We ran SevenNet-0 (machine-learned potential) on La₂NiCu in P2₁/m (remark: doubtful: it relaxed to a cell whose proportions differ from the given one's by over 8%) and found that its volume is 24.0 Å³/atom. We ran MACE-MPA-0 (machine-learned potential) on LaCaPO in R3̄m and found that its volume is 22.6 Å³/atom. We ran PET-OMAD-S (machine-learned potential) on CdGeO₃ in R3̄c (at 5 GPa) and found that its volume is 10.1 Å³/atom. As measured, CdGeO3 (C2/c) at ambient pressure has a volume of 12.98 Å³/atom (diffraction). When Ni₃O₄ in Cmmm (+3% biaxial strain in the (001) plane) is calculated with DFT-PBEsol, the volume is 9.7 Å³/atom. We ran DFT-PBEsol on LaCuPb in P6₃mc (-1.5% biaxial strain in the (10-10) plane) and found that its volume is 24.0 Å³/atom. We ran MS1 on YLuN₂ in P3̄m1 (at 4 GPa) and found that its volume is 13.7 Å³/atom. When Cu9In2Ge in P4/mmm (+2% biaxial strain in the (110) plane) is calculated with DFT (LDA), the volume is 12.9 Å³/atom. When LaCrO3 in R-3c (+3% biaxial strain in the (10-10) plane) is calculated with CHGNet 0.3.0 (machine-learned potential), the volume is 12.5 Å³/atom. Experimentally, unstrained LaCrO3 (R-3c) has a volume of 11.79 Å³/atom (diffraction). When BaSrLaFeO₆ in F4̄3m is calculated with DFT-PBEsol (remark: not the ground state), the volume is 14.2 Å³/atom. We ran B1WC on BeTiIrAl in F-43m and found that its volume is 13.0 Å³/atom. We ran DFT-r2SCAN on Hf4ScGaN2 in P-6m2 (+2% uniaxial strain along [1-100]) and found that its volume is 16.6 Å³/atom. We ran DFT-r2SCAN on thortveitite-type Mg₂As₂O₇ in C2/m (-1% uniaxial strain along [010]) and found that its volume is 11.8 Å³/atom. In experiments on unstrained Mg2As2O7 (C2/m), the volume is 11.77 Å³/atom (diffraction). We ran TPSS on ScInN₂ in R3̄m and found that its volume is 12.2 Å³/atom. We ran DFT-r2SCAN on Sc5SeP4 in R-3m and found that its volume is 19.1 Å³/atom. We ran DFT-r2SCAN on La2YBiTe2 in Imm2 (-2.4% uniaxial strain along [001]) and found that its volume is 33.2 Å³/atom. When C₂₀H₁₆Br₂ in P1̄ is calculated with r²SCAN+D4, the volume is 10.4 Å³/atom. When it is measured, the volume is 10.60 Å³/atom (133 K, diffraction).